Zn3Hg2SeTe4 in Imm2 by DFT-LDA → mean atomic volume 28 Å³ per atom
antimony triiodide, 2D form by DFT-LDA → IP 6.2 eV
ZnCdTe2 in P-4m2, (110) biaxial strain, ε = +1.2% by PET-OMat-S (machine-learned potential) → lowest zone-centre optic mode frequency (negative when imaginary) 44.59 cm-1
Ga2AlN3 in P3m1, -2.4% uniaxial strain along [11-20] by DFT-LDA → average strain perpendicular to the loading direction 0.585 %
SnV2Ti in I4/mcm by DFT (PBE) → a-axis lattice constant 10.28 angstrom, c lattice constant 5.021 angstrom
Li7TaO6 in R3, +1.5% biaxial strain in the (0001) plane by MACE-MPA-0 (machine-learned potential) → strain energy 2.320 meV/atom, mean in-plane normal stress in the tension-positive convention 2.529 GPa
AlNbTiC in P-3m1, +1.2% uniaxial deformation along [1-100] by DFT-LDA → strain energy 1.749 meV/atom, applied uniaxial stress (σ > 0 for tension) 3.532 GPa
Pb2SSe in P4/mmm by PET-MAD-S 1.6 (machine-learned potential) → mean atomic volume 28 Å³ per atom
ZnCs4Cl6 in Im-3m, external pressure of 4.5 GPa by DFT (PBEsol) → a-axis lattice constant 8.900 angstrom, crystal density 3.814 g cm⁻³, avg. NN distance rNN 2.737 angstrom, distance from cesium to the closest atom in its first coordination shell 3.158 angstrom, longest Cs bond length in the first coordination shell 3.158 angstrom, volume strain εV -19.99 %
TiPTe3 in R-3 by PBE+D3(BJ) → formation energy from the elements -0.3 eV atom⁻¹
Pt2FeMn in I-4m2, -0.5% uniaxial deformation along [001] by DFT (PBE) → net spin moment 0.1 Bohr magnetons per atom
PtHfSe4 in C2/m by r²SCAN+rVV10 → a-axis lattice constant 13.52 angstrom, cell length b 3.728 angstrom, c lattice constant 6.209 angstrom, crystal density 7.996 g cm⁻³, avg. NN distance rNN 2.567 angstrom, cell angle beta (conventional cell) 113.8 deg
VZrSe2Te2 in Pm, shear strain of +6.75% between the [010] and [001] directions by DFT-LDA → net spin moment 0.2 Bohr magnetons per atom
B2 iron rhodium by MACE-MPA-0 (machine-learned potential) → arithmetic mean of the Voigt and Reuss shear moduli 59.69 GPa, Young's modulus (Voigt–Reuss–Hill average) 162.8 GPa, elastic stiffness constant C11 229.7 GPa, elastic stiffness constant C12 182.6 GPa, elastic stiffness constant C44 109.2 GPa, Poisson's ratio νH in the Hill approximation 0.363; vs measured: Young's modulus = 170 GPa (measured Young's modulus)
PtPdSi in P63/mmc by SevenNet-l3i5 (machine-learned potential) (remark: without LO-TO splitting) → top zone-centre optical mode 349 cm-1
NbTa3Hf2N6 in P-6m2 by SevenNet-l3i5 (machine-learned potential) (remark: without LO-TO splitting) → top zone-centre optical mode 711 cm-1
scacchite (manganese chloride) in R-3m by DFT-LDA (remark: not the ground state) → elastic stiffness constant C44 7.76 GPa, maximum spin magnetic moment on a single atom 4.541 μB, Poisson's ratio νH in the Hill approximation 0.305
Ga2Co3Rh2Fe3 in P4mm by MACE-MPA-0 (machine-learned potential) → formation energy from the elements -0.2 eV atom⁻¹
ZnCo2Ge in Fm-3m by DFT (PBEsol) → mean atomic volume 11 Å³ per atom
TiHfAs2Br2, 2D form, both in-plane lattice constants changed by +4% by DFT (PBE) → avg. NN distance rNN 2.635 angstrom, z_max − z_min of the atomic positions 3.126 angstrom, distance from hafnium to the closest atom in its first coordination shell 2.626 angstrom, longest Hf bond length in the first coordination shell 2.866 angstrom
Zr2CaBaO6 in Fm-3m by DFT (PBEsol) → arithmetic mean of the Voigt and Reuss shear moduli 94.17 GPa, Young's modulus (Voigt–Reuss–Hill average) 237.3 GPa, elastic stiffness constant C11 336.7 GPa, elastic stiffness constant C12 78.91 GPa, elastic stiffness constant C44 76.18 GPa
RbCsO in F-43m, (001) biaxial strain, ε = -1% by DFT (PBEsol) → lowest zone-centre optic mode frequency (negative when imaginary) 97.74 cm-1, ε∞ (isotropic average) 4.090
SnZrBa2O6 in P4/mmm by DFT (PBEsol) → computed Eg (direct) 3.577 eV; vs measured: BaZr0.5Sn0.5O3 (alloy, Pm-3m): band gap = 4.2 eV (UV-vis diffuse reflectance at room temperature)
CdMg2Ge3O6 in Cm, external pressure of 9 GPa by DFT (PBEsol) → computed Eg (direct) 0.763 eV
phosphorus, 2D form, uniaxial Δa/a0 = +1.6% at fixed transverse dimensions, with a the shortest lattice vector by r2SCAN meta-GGA → E_vac − E_CBM 4.1 eV
wurtzite InN in P63mc by DFT (PBEsol) (remark: doubtful) → elastic stiffness constant C44 47.16 GPa, Poisson's ratio νH in the Hill approximation 0.328, theoretical Vickers hardness (Hv, empirical model) 7.997 GPa, vL (polycrystal) 5.454 km/s, S-wave velocity of the polycrystalline material 2.761 km/s, Debye temperature from elastic constants 370.4 K; vs measured: Vickers hardness = 11.2 GPa, Debye temperature = 660 K (298 K); InN (P63mc): C44 = 55 GPa (film, grazing-incidence inelastic x-ray scattering)
GeIn2STe3, 2D form, at the lattice parameters of GeAs2STe3 by DFT-LDA → avg. NN distance rNN 2.741 angstrom, z_max − z_min of the atomic positions 10.26 angstrom, average In-site bond length (6 nearest neighbors) 2.848 angstrom
MoP in F-43m by DFT (PBEsol) → mean atomic volume 19 Å³ per atom; vs measured: MoP (P-6m2): volume = 14.35 Å³/atom (diffraction)
Ru2C3 in P63/mmc, at the lattice parameters of Ru2B3 by DFT (PBE) → density of electronic states g(E) within roughly 0.2 eV on either side of the Fermi level 0.725 states/eV per atom
SnCdCu2O4 in P-3m1 by MACE-MPA-0 (machine-learned potential) → lowest zone-centre optic mode frequency (negative when imaginary) 31.23 cm-1
Ni3IrGeSi3 in Pm, (001) biaxial strain, ε = -0.75% by DFT (PBEsol) → a-axis lattice constant 5.187 angstrom, cell length b 3.365 angstrom, c lattice constant 5.850 angstrom, crystal density 8.542 g cm⁻³, avg. NN distance rNN 2.313 angstrom, distance from germanium to the closest atom in its first coordination shell 2.304 angstrom
NiFeB2 in Pmc21, +1.6% uniaxial deformation along [010] by DFT (PBEsol) → a-axis lattice constant 3.025 angstrom, cell length b 3.964 angstrom, c lattice constant 5.151 angstrom, crystal density 7.321 g cm⁻³, avg. NN distance rNN 1.961 angstrom, distance from boron to the closest atom in its first coordination shell 1.835 angstrom